Task: estimate the r2SCAN meta-GGA result for PtSiCSn (space group P3m1, trigonal).
Answer: density of states within about 0.4 eV of the Fermi level 0.319 states/eV per atom

Q: What does GGA-PBEsol give for MgS (magnesium sulfide) (space group P6_3mc, hexagonal)?
A: The volume is 22.5 Å³/atom.
As measured, MgS (Fm-3m) has a volume of 17.61 Å³/atom (diffraction).

Task: estimate the HSE06@PBE result for a two-dimensional (2D) nanosheet of BiSbS3.
Answer: theoretical smallest direct gap 1.744 eV

Task: estimate the EAM (force field) result for intermetallic FeCo2Ni (space group P4mm, tetragonal).
Answer: shear modulus (Hill average) 58.17 GPa, Young's modulus (Hill average) 155.7 GPa, elastic constant C11 272.8 GPa, elastic constant C12 65.61 GPa, elastic constant C13 145.7 GPa and elastic constant C33 186.5 GPa